DFT results

1. Au2O3 (Fdd2), at 6 GPa: DFT-PBE mean atomic volume 13.1 Å3/atom; vs measured: Au2O3 (Fdd2) at ambient pressure: volume = 12.95 Å³/atom (diffraction)
2. Li2AuGa (F-43m), at 5 GPa: DFT (r2SCAN) mean atomic volume 13.8 Å3/atom; vs measured: Li2AuGa (F-43m) at ambient pressure: volume = 14.81 Å³/atom (diffraction)
3. BaMg2P2 (P-3m1), +0.75% (0001) biaxial strain: DFT-PBEsol mean atomic volume 24.7 Å3/atom
4. SrHfO3 (strontium hafnate) (Imma): rev-vdW-DF2 mean atomic volume 13.7 Å3/atom
5. YSc2Al3N6 (C2/m), +2% (001) biaxial strain: DFT-PBEsol mean atomic volume 10.8 Å3/atom
6. ordered NbSe0.5Te1.5 (P3m1): optB88-vdW mean atomic volume 27.2 Å3/atom
7. Ba2ZrSnO6 (Fm-3m), uniaxial strain ε = +0.75% along [111]: DFT-PBE mean atomic volume 14.9 Å3/atom
8. Sc4Te2Se (R-3m), -3% (0001) biaxial strain: DFT-PBEsol mean atomic volume 22.7 Å3/atom
9. ScNbN2Br2 (P-6m2): rSCAN mean atomic volume 18.9 Å3/atom
10. Cd6SeSTe4 (P3), -1.2% uniaxial strain along [1-100]: Stillinger-Weber (force field) mean atomic volume 31.0 Å3/atom
11. YHfCoNi (Pmc21): DFT-PBEsol mean atomic volume 17.0 Å3/atom
12. Nb5Te4 (I4/m): PET-OMat-S (machine-learned potential) mean atomic volume 22.7 Å3/atom; vs measured: volume = 21.63 Å³/atom (diffraction)
13. SnHfO4 (Cmmm): DFT-PBEsol (remark: doubtful) mean atomic volume 12.3 Å3/atom
14. W2SSeTe2 (P3m1), +3% biaxial strain in the (0001) plane: SevenNet-0+D3(BJ) (machine-learned potential) mean atomic volume 22.4 Å3/atom
15. ordered Cd0.5Hg0.5S0.5Te0.5 (R3m), under an applied pressure of 1.5 GPa: Stillinger-Weber (force field) mean atomic volume 28.3 Å3/atom
16. K2TaSbO6 (P4/mmm): DFT-PBEsol mean atomic volume 12.6 Å3/atom
17. Hf2SnTiO8 (I-42m): WC mean atomic volume 10.9 Å3/atom
18. V2AlC MAX phase (P63/mmc): PET-OMat-S (machine-learned potential) mean atomic volume 12.0 Å3/atom
19. Gd4NiGa12 (Im-3m): PBE+U mean atomic volume 19.0 Å3/atom
20. Zr5CN4 (C2/m): DFT (r2SCAN) mean atomic volume 12.3 Å3/atom
21. Ge2Si3C5 (P3m1), +3% biaxial strain in the (0001) plane: DFT-PBE mean atomic volume 11.8 Å3/atom
22. AlGeSiO6 (P2), +0.8% biaxial strain in the (001) plane: DFT (LDA) mean atomic volume 15.9 Å3/atom
23. rock-salt HfC (Fm-3m), -1.5% biaxial strain in the (110) plane: DFT-PBE mean atomic volume 12.3 Å3/atom
24. Au6GaSb (Pmm2): DFT-PBEsol mean atomic volume 18.0 Å3/atom